RbK3Zn2As2H2 [Pm], -1.2% [001] uniaxial strain by hybrid DFT (HSE06) => computed minimum direct energy gap 2.531 eV
tin(II) telluride (SnTe) [Cmc21] by hybrid DFT (HSE06) => computed minimum direct energy gap 1.077 eV; vs measured: SnTe (NaCl type, Fm-3m): band gap = 0.18 eV (at L)
ScGa2N3 [Immm] by hybrid DFT (HSE06) => computed minimum direct energy gap 3.072 eV
ilmenite-type lithium metaarsenate by evGW0@r2SCAN => computed minimum direct energy gap 7.214 eV
CsRbLu2O4 [P-6m2] by WC => computed minimum direct energy gap 3.026 eV
NaBeSb [P-6m2] by DFT (r2SCAN) => computed minimum direct energy gap 1.865 eV
RbLi2As [R3m] by LC-ωPBE => computed minimum direct energy gap 4.839 eV
PbTa2O6 [P4/mmm] by hybrid DFT (HSE06) => computed minimum direct energy gap 3.930 eV
Cu2MgSnSSe3 [Cm] by vdW-DF => computed minimum direct energy gap 0.173 eV
Te2SeSO8 [Cm], biaxial ε_∥ = +2%, (010) plane by hybrid DFT (HSE06) => computed minimum direct energy gap 4.437 eV
Pt2SeS [Fmmm], -2.25% [100] uniaxial strain by GLLB-SC => computed minimum direct energy gap 0.437 eV
tetragonal STO [I4/mcm], +2% strain along the [100] axis, no transverse cell relaxation by PBEsol0 => computed minimum direct energy gap 3.942 eV; vs measured: unstrained SrTiO3 (perovskite, I4/mcm): band gap = 3.26 eV (single crystal, 3 K, optical absorption)
SrAl2C2 [P-3m1], (0001) biaxial strain, ε_∥ = +1%, ε_⊥ = 0 by DFT-PBEsol => computed minimum direct energy gap 1.331 eV
zircon-type BVO by optB88-vdW => computed minimum direct energy gap 2.753 eV
ScGaF6 [Fm-3m], in the unit cell of ScAlF6 by GW (G₀W₀@HSE06) => computed minimum direct energy gap 11.97 eV
Tl2BaCd2O4 [C2/m] by DD-RSH-CAM => computed minimum direct energy gap 2.858 eV
BaCaAg2As2 [P-3m1], +2% biaxial strain in the (11-20) plane by hybrid DFT (HSE06) => computed minimum direct energy gap 0.310 eV, strain-induced change in total energy 5.979 meV per atom, average in-plane stress (tensile positive) 1.848 GPa
MgV2S6 [C2/m], biaxial ε_∥ = +1.5%, (001) plane by hybrid DFT (HSE06) => computed minimum direct energy gap 1.550 eV
boron subphosphide (B6P) [R-3m] by DFT-PBEsol => computed minimum direct energy gap 2.418 eV
HfRuI6 [P-31m], -0.75% biaxial strain in the (0001) plane by HSE06+D3 => computed minimum direct energy gap 2.618 eV, strain-induced change in total energy 0.281 meV per atom, average in-plane stress (tensile positive) -0.108 GPa
Lu2MoO6 [I-42m] by TASK => computed minimum direct energy gap 4.372 eV
CaSnN2 [I-42d] by hybrid DFT (HSE06) => computed minimum direct energy gap 2.396 eV, hole effective mass m_h* harmonically averaged over directions 0.889 mₑ; vs measured: CaSnN2 (R-3m): band gap = 2.3 eV (UV-vis diffuse reflectance)
ScAgSe2 [R3m] by HISS => computed minimum direct energy gap 2.934 eV
BaLaNO [R3m] by DD-RSH-CAM => computed minimum direct energy gap 2.437 eV
KAgF2 [P63/mmc], biaxial ε_∥ = -3%, (11-20) plane by LDA (VWN) => computed minimum direct energy gap 1.790 eV
InAl3N4 [P3m1], at a pressure of 8 GPa by hybrid DFT (HSE06) => computed minimum direct energy gap 2.695 eV
In4GeP2S [I-42m] by hybrid DFT (HSE06) => computed minimum direct energy gap 1.015 eV
Li2ScBiTe4 [P2/m], in the unit cell of Li2YBiTe4 by WC => computed minimum direct energy gap 1.281 eV
Si2CSn [Fmm2], +3% biaxial strain in the (010) plane, other dimensions held by hybrid DFT (HSE06) => computed minimum direct energy gap 0.291 eV, strain-induced change in total energy 26.48 meV per atom, average in-plane stress (tensile positive) 7.119 GPa
ferroelectric LiNbO3 [R3c], -1% biaxial strain in the (0001) plane by hybrid DFT (HSE06) => computed minimum direct energy gap 5.128 eV; vs measured: unstrained LiNbO3 (R3c): smallest direct gap = 4.0 eV (single crystal, 298 K, direct transition)
K2ScSbTe3S [Pm], +1.2% [001] uniaxial strain by optB88-vdW => computed minimum direct energy gap 1.486 eV
K2TeS3 [Cc] by hybrid DFT (HSE06) => computed minimum direct energy gap 3.299 eV